Computed values

revPBE+D3 run on barium zinc fluoride (space group Cmc2_1, orthorhombic) finished: low-frequency dielectric constant = 14.0
PBEsol run on PbFCl-type lanthanum oxychloride finished: heat of formation = -3.24 eV per atom; vs measured: formation enthalpy = -993.7 kJ/mol (powder, 298 K)
r2SCAN+rVV10 run on rhombohedral Bi2Te3 (space group R-3m) finished: ω_max(Γ) with LO-TO splitting = 146 cm⁻¹
BEEF-vdW, Reuss's bound, as under hydrostatic pressure run on B1 Na1 O8 Si3 (space group P-1, triclinic) finished: incompressibility = 70 GPa; vs measured: bulk modulus = 69.8 GPa (triclinic feldspar, B ordered in T1o, single crystal, 300 K, high-pressure single-crystal X-ray diffraction)
SCAN run on rock-salt lanthanum monotelluride finished: unit-cell parameter a = 6.481 angstrom; vs measured: a = 6.41 Å (rock-salt)
vdW-DF-cx run on C1 Re2 (space group P6_3/mmc, hexagonal) finished: effective isotropic shear modulus μ = 278 GPa, E_iso = 684 GPa, aggregate Poisson's ratio = 0.231, elastic stiffness coefficient c11 = 757 GPa, elastic stiffness coefficient c12 = 238 GPa, elastic stiffness coefficient c13 = 217 GPa
vdW-DF-cx run on KAg2SbS3 (space group P-1) finished: average volume per atom = 24.0 Å³/atom; vs measured: volume = 24.70 Å³/atom (293 K, diffraction)
PBE run on BaTm2CuO5 (space group Pnma) finished: high-frequency dielectric constant ε∞ = 6.40
rVV10 run on potassium tantalate (space group Pm-3m, cubic) (remark: without LO-TO splitting) finished: maximum zone-center phonon frequency (no LO-TO splitting) = 523 cm⁻¹; vs measured: highest zone-centre phonon = 838 cm⁻¹ (cubic perovskite, 295 K, infrared reflectance)
r2SCAN0 run on palladium thiophosphate (space group P-3m1, trigonal) finished: calculated lowest direct bandgap = 3.71 eV
r2SCAN+D4 run on green phase BaDy2CuO5 (remark: 4f moments left out) finished: spin contribution to the Cu magnetic moment = 0.63 μB
PBEsol run on lithium perchlorate (space group Pnma, orthorhombic) finished: average volume per atom = 12.0 Å³/atom; vs measured: volume = 12.05 Å³/atom (diffraction)
PBE+D3 run on RbCuZrSe3 (space group Cmcm) finished: average volume per atom = 24.5 Å³/atom
vdW-DF-cx run on rhombohedral Bi2Se3 (space group R-3m) finished: longitudinal sound velocity = 2.99 km/s, transverse sound velocity vt = 1.74 km/s, characteristic Debye temperature Θ = 182 K; vs measured: Debye temperature = 182 K
r2SCANh run on tephroite (manganese orthosilicate) finished: calculated E_gap = 3.41 eV
LDA run on M'-type yttrium tantalate finished: average volume per atom = 11.7 Å³/atom; vs measured: volume = 12.25 Å³/atom (diffraction)